DFT results

Within MACE-MPA-0 (machine-learned potential), disilver trioxide (Ag$_2$O$_3$) (Fdd2) is found to have a volume of 13 Å³ per atom. As measured, Ag2O3 (Fdd2) has a volume of 12.36 Å³/atom (diffraction).